[LDA] As2PN5 (space group Cm), Ge substituting for As (4-fold site), 12.5% Ge: calculated width of the largest electronic gap close to E_F = 1.923 eV, calculated energy of the lowest unoccupied state relative to the highest occupied state = 0.000 eV
[PBEsol] VPt3 (space group Pm-3m): a-axis lattice constant = 3.865 Å [expt.: a = 3.879 Å (diffraction)]
[HSEsol] SnSi2Ge3 (space group Imm2), (010) surface, 6.1 Å film, hydrogen-capped: IP = 4.68 eV
[vdW-DF-C09] orthorhombic perovskite HfO3Sr (100) surface (space group Pnma, #62), film thickness 11.6 Å: conduction band minimum below the vacuum level = 1.84 eV
[r2SCAN] SnSi3C4 (space group P-43m), B substituting for C, 1 in 16: calculated width of the largest electronic gap close to E_F = 1.000 eV, calculated energy of the lowest unoccupied state relative to the highest occupied state = 0.142 eV
[GFN1-xTB (tight binding)] B8N4As3P (space group R3m) (remark: doubtful: the gap is so narrow that the bands may be inverted): hole effective mass (harmonic mean over directions) = 0.246 m₀
[PBEsol] ordered In0.5Al0.5As (11-20) surface (space group P3m1, #156), film thickness 4.1 Å: conduction band minimum below the vacuum level = 3.70 eV
[PBEsol] Ru2Al3 intermetallic (space group I4/mmm, #139), (001) facet, film thickness 14.2 Å (remark: doubtful: the k-mesh, or the interpolation on it, may be too coarse): work function = 3.33 eV
[PBE] ISi2Y3 (space group P-3m1, #164) (remark: doubtful: it includes the strain energy of another functional's geometry): formation energy = -0.90 eV atom⁻¹
[PBEsol] SnGeSb2Te5 (space group Cm): smallest interatomic separation = 2.790 Å
[HSE06@PBE] InGaAl2N4 (space group P3m1), (11-20) surface, 6.5 Å film: IP = 6.31 eV
[PET-OMAD-S (machine-learned potential)] Al7As5P2 (space group R3m, #160), Mg_Al (site 1 of 7), 1-in-21 replacement: energy of substitution = 0.58 eV
[WC] WMoSi4 (space group Cmme), (110) surface, 7.8 Å film: work function = 4.85 eV
[HSEsol] cubic AlAs (110) surface, film thickness 4.0 Å: calculated direct gap E_g,dir = 2.902 eV [expt.: bulk AlAs (F-43m): smallest direct gap = 3.02 eV (300 K)]
[PET-OMat-S+D3(BJ) (machine-learned potential)] SSb2Te2 (space group R3m, #160), Bi_Te (6-fold site), 1-in-14 replacement: energy of substitution = 1.01 eV
[PBE] ZnAl2Se4 (zinc aluminum selenide) (space group I-4, #82), neutral Zn_Al (site 2 of 2), calculated in a cell of 35 atoms: mean outward relaxation of the nearest neighbours around the defect = 0.052 Å, maximum displacement of a host atom from its unrelaxed position = 0.055 Å